| compound | symmetry | system | observed | method | V/N [Å^3/atom] |
|---|---|---|---|---|---|
| RbPS2 | Cc | - | - | Hartree-Fock | 35.6 |
| SrBi2O6 | P-31m | ε_biax = +1.5% in the (10-10) plane | unstrained SrBi2O6 (P-31m): volume = 15.77 Å³/atom (diffraction) | r²SCAN | 16.3 |
| Zr2TaIr | P42/mmc | - | - | HSE | 18.5 |
| InAl3PSb3 | R3m | - | - | GGA-PBEsol | 27.9 |
| Rb2CaMgAs2 | P-4m2 | - | - | vdW-DF-cx | 31.3 |
| rhombohedral perovskite LaCuO3 | - | +2.4% uniaxial strain parallel to [0001] | unstrained LaCuO3 (R-3c): volume = 11.54 Å³/atom (diffraction) | PET-OMat-S (machine-learned potential) | 11.9 |
| hP12-WB2 | P63/mmc | - | volume = 8.91 Å³/atom (diffraction) | OFR2 | 9.1 |
| RbO | Immm | - | - | MACE-MPA-0 (machine-learned potential) | 23.1 |
| Al3As2Sb | I-4m2 | at 2 GPa | - | r²SCAN | 24.3 |
| LiBiTi2O6 | P4mm | - | - | HSE | 12.8 |
| Ta5Co | P2/m | - | - | EAM (force field) | 16.9 |
| ZrTiSi | I4/mmm | - | - | r²SCAN | 17.6 |
| Sn3Se2Te | C2/c | - | - | r²SCAN+rVV10 | 28.5 |
| InNiF6 | R-3 | +3% uniaxial strain along [0001] | - | PET-OMat-S (machine-learned potential) | 13.6 |
| InYAuAg | F-43m | - | - | r²SCAN | 20.9 |
| CaMg2PAs | P3m1 | - | - | WC | 22.1 |